First-principles data

According to r²SCAN, Al3GaSb2As2 in Cmm2, orthorhombic has a cell volume per atom of 26.0 Å³/atom.
According to DFT-LDA, ordered Sc0.5In0.5N in Pmmn, orthorhombic has a cell volume per atom of 11.5 Å³/atom.
According to PET-OMat-S (machine-learned potential), TiNi2AuZn2 in P4mm, tetragonal has a cell volume per atom of 13.8 Å³/atom.
According to GGA-PBEsol, TiNbO4 in I-4m2, tetragonal has a cell volume per atom of 12.1 Å³/atom.
According to GGA-PBE, SrTiO3 in R3m has a cell volume per atom of 12.3 Å³/atom. Measurements on SrTiO3 (Pm-3m) find a volume of 11.91 Å³/atom (diffraction).
At the r²SCAN level, Nb2Mo2Se5S in Pm, monoclinic shows a cell volume per atom of 19.7 Å³/atom.
At the EAM (force field) level, AgAl in I41/amd, tetragonal shows a cell volume per atom of 16.8 Å³/atom. Experimentally, AgAl (R-3m) has a volume of 17.18 Å³/atom (diffraction).
At the GGA-PBE level, CsKTe3 in Cmc21, orthorhombic shows a cell volume per atom of 43.5 Å³/atom.
At the MACE-MPA-0 (machine-learned potential) level, InGaNSb in P3m1 shows a cell volume per atom of 22.4 Å³/atom.
At the PET-OMat-S (machine-learned potential) level, MgCd2ZnCo2O6 in Cm, monoclinic shows a cell volume per atom of 13.7 Å³/atom.
According to GGA-PBE, YLuN2 in P4/mmm, tetragonal has a cell volume per atom of 14.0 Å³/atom.
At the EAM (force field) level, Al3Cu in Pm-3m shows a cell volume per atom of 13.7 Å³/atom.
At the PET-OMat-S (machine-learned potential) level, PbSn in Pmma, orthorhombic shows a cell volume per atom of 40.1 Å³/atom.
According to GGA-PBEsol, ScIn2AlO6 in R3, rhombohedral has a cell volume per atom of 11.2 Å³/atom.
At the SevenNet-0 (machine-learned potential) level, CdBiGaS4 in C2, monoclinic shows a cell volume per atom of 27.1 Å³/atom.
At the GGA-PBEsol level, MgO2 (magnesium peroxide) in R-3m, rhombohedral shows a cell volume per atom of 10.0 Å³/atom.
At the GGA-PBE level, Au2BiSn in P-6m2, hexagonal shows a cell volume per atom of 25.3 Å³/atom.
At the optB88-vdW level, body-centered cubic niobium shows a cell volume per atom of 18.0 Å³/atom. As measured, it has a volume of 18.07 Å³/atom (diffraction).
According to PET-OMat-S (machine-learned potential), δ′-niobium nitride has a cell volume per atom of 10.9 Å³/atom. As measured, NbN (P63/mmc) has a volume of 10.55 Å³/atom (diffraction).
At the GGA-PBE level, ordered Sn0.5Ge0.5Te in Cm, monoclinic shows a cell volume per atom of 31.5 Å³/atom.
According to SevenNet-l3i5+D3(BJ) (machine-learned potential), Mg2CdHg2S5 in I-4m2 has a cell volume per atom of 24.3 Å³/atom.
At the GGA-PBEsol level, ZrTiGeSi3 in C2, monoclinic shows a cell volume per atom of 15.5 Å³/atom.
According to GGA-PBEsol, Li2Zn2AsP in P-4m2, tetragonal has a cell volume per atom of 16.1 Å³/atom.
According to PBE+D3(BJ), Ca3AsPO8 in R3m, rhombohedral has a cell volume per atom of 12.1 Å³/atom.
At the PET-MAD-S 1.6 (machine-learned potential) level, CdZnSe2 in P3m1 shows a cell volume per atom of 25.7 Å³/atom.
At the GGA-PBEsol level, TiSi (titanium monosilicide) in Fm-3m, cubic shows a cell volume per atom of 16.0 Å³/atom.
According to GGA-PBE, Cs2SnI6 in Fm-3m has a cell volume per atom of 48.5 Å³/atom. Experiment gives it a volume of 43.67 Å³/atom (293 K, diffraction).
At the SevenNet-l3i5+D3(BJ) (machine-learned potential) level, Ca2HfSnO6 in P21/c, monoclinic shows a cell volume per atom of 12.7 Å³/atom.
At the MACE-MPA-0 (machine-learned potential) level, CoPtGeSi in Pmn21, orthorhombic shows a cell volume per atom of 14.3 Å³/atom.
At the GFN1-xTB (tight binding) level, ordered Sn0.0625Ge0.3125Si0.625 in P1, triclinic shows a cell volume per atom of 23.2 Å³/atom.
According to GGA-PBEsol, Hf3VN4 in Cmmm has a cell volume per atom of 10.8 Å³/atom.
According to GGA-PBE, sphalerite-type cadmium telluride has a cell volume per atom of 36.3 Å³/atom. Measurements on it find a volume of 34.01 Å³/atom (diffraction).